[GGA-PBEsol] As5B2In3 (Imm2, no. 44): arithmetic mean of the Voigt and Reuss shear moduli = 41.36 GPa, polycrystalline Young's modulus (Hill) = 104.8 GPa, ν (Hill average) = 0.267, empirical-model Hv = 6.246 GPa, speed of sound (longitudinal, polycrystalline) = 4.752 km s⁻¹, polycrystalline transverse sound velocity = 2.678 km s⁻¹
[DFT-LDA] La2PdPt (Amm2, no. 38): average volume per atom = 23.8 Å³ per atom
[PET-MAD-S 1.6 (machine-learned potential)] AuCTaTi (R3m, no. 160): wavenumber of the lowest-lying optical phonon at the Brillouin zone centre (negative if imaginary) = 77.02 1/cm
[WC] CaN4Sr (C2, no. 5), [010] axis strained uniaxially by +2%: mean density of states in a window of roughly ±0.2 eV centred on EF = 0.446 states/eV per atom, energy relative to the unstrained structure = 0.910 meV/atom, σ (uniaxial, tension positive) = 1.034 GPa
[PET-OMat-S (machine-learned potential)] Co2CuNiPt2 (I4/mmm, no. 139): bulk modulus B0 = 176 GPa
[PBEsol+DMFT] La2Co8AlGa (Immm): max. long-lived d moment (PM state) = 0.791 Bohr magnetons, max. instantaneous d moment = 1.596 Bohr magnetons, quasiparticle mass enhancement = 2.425
[r2SCAN+D3(BJ)-ATM] oxygen (O) (P42/mnm, no. 136), at 4.5 GPa: theoretical VBM–CBM gap = 0.94 eV
[GGA-PBEsol] Br2Cl3Cs2Hg2I (Pm, no. 6) (remark: doubtful): hole conductivity effective mass (directional harmonic mean) = 1.400 m_e
[HSE] Ag3PY (P4mm, no. 99), lattice fixed to that of YPt3P: mean density of states in a window of roughly ±0.2 eV centred on EF = 0.277 states/eV per atom
[r2SCAN+D4+SOC] B2Ga2InP5 (R3m, no. 160), at 1.5 GPa: theoretical VBM–CBM gap = 0.38 eV
[HSE06+BSE] GeO8Si2Sn (Cmmm, no. 65): refractive index n at 589 nm with electron-hole interaction = 1.940
[PET-OMat-S+D3(BJ) (machine-learned potential)] delafossite AgAlO2 (R-3m), +1% biaxial strain in the (0001) plane: energy relative to the unstrained structure = 2.422 meV/atom, average in-plane stress (σxx + σyy)/2 (tensile > 0) = 3.428 GPa
[PET-OMat-S (machine-learned potential)] GeNi3 (P63/mmc, no. 194), [1-100] axis strained uniaxially by +1.2%: energy relative to the unstrained structure = 1.042 meV/atom, σ (uniaxial, tension positive) = 2.452 GPa
[GGA-PBEsol] AgInPdSc (F-43m, no. 216): mean density of states in a window of roughly ±0.2 eV centred on EF = 0.543 states/eV per atom, average electron speed at the Fermi level = 5.211 10⁵ m/s, arithmetic mean of the Voigt and Reuss shear moduli = 34.76 GPa, polycrystalline Young's modulus (Hill) = 94.94 GPa, ν (Hill average) = 0.366
[MS-PBEl] Sc2Zn6Zr (P6/mmm, no. 191): theoretical VBM–CBM gap = 0.00 eV
[PET-MAD-S 1.6 (machine-learned potential)] AlNb4 (I4/m, no. 87): E_form = -0.12 eV per atom
[DFT-LDA] CaYCo2Ge2 (P-3m1): mean density of states in a window of roughly ±0.2 eV centred on EF = 0.813 states/eV per atom
[DFT-LDA] Hg4Mg2Se3Te3 (P1, no. 1) (remark: doubtful: it includes the strain energy of another functional's geometry): E_form = -0.41 eV per atom
[r²SCAN] Ca4OS3 (Pmn21), +3.6% shear strain between [100] and [010]: wavenumber of the lowest-lying optical phonon at the Brillouin zone centre (negative if imaginary) = 44.13 1/cm
[HLE16] S4SnTi (P3m1, no. 156) (remark: doubtful): mean electronic dielectric constant ε∞ = 10.70, zero-frequency electronic refractive index (directional average) = 3.271
[BLYP] KTiF2BrCl (I4/mmm) (remark: doubtful: it includes the strain energy of another functional's geometry): E_form = -2.53 eV per atom
[GGA-PBEsol] LiCuAl2S4 (I-4): wavenumber of the lowest-lying optical phonon at the Brillouin zone centre (negative if imaginary) = 95.76 1/cm, mean electronic dielectric constant ε∞ = 5.584, zero-frequency electronic refractive index (directional average) = 2.363, refractive index difference ne − no = -0.026
[HSE] tantalum pentoxide (Ta2O5) (Cmmm, no. 65), at 9 GPa: average volume per atom = 13.3 Å³ per atom [observed: Ta2O5 (Pmmm) at ambient pressure: volume 12.73 Å³/atom (diffraction)]
[r²SCAN] CsRbSeZn (F-43m, no. 216), lattice fixed to that of CsRbZnTe: theoretical VBM–CBM gap = 1.95 eV
[PET-OMAD-S (machine-learned potential)] LaO3Sb (R3m, no. 160): wavenumber of the lowest-lying optical phonon at the Brillouin zone centre (negative if imaginary) = 87.68 1/cm
[N12-SX] CSi7 (Pmm2, no. 25), lattice fixed to that of Ge7C: theoretical VBM–CBM gap = 0.61 eV
[HSE] GeNiZr (P-62m, no. 189): theoretical VBM–CBM gap = 0.00 eV
[GGA-PBEsol] AsCu2LiS4 (I-42m, no. 121): bulk modulus B0 = 64 GPa
[GGA-PBEsol] FeGa2Si (P63/mmc, no. 194) (remark: doubtful: the cell is unstable against strain in DFT): C11 = 172.7 GPa, C12 = 213.1 GPa, C13 = 67.50 GPa, C33 = 230.3 GPa, C44 = 36.53 GPa
[HSEsol] Mg2Ge2AsP3 (C2): theoretical VBM–CBM gap = 1.94 eV
[GGA-PBEsol] AuB4 (R-3m, no. 166) (remark: without LO-TO splitting): highest-frequency Γ mode without LO–TO splitting = 914 1/cm
[HSE] Cu2SiO4 (I-42d) (remark: doubtful): E_form = -1.53 eV per atom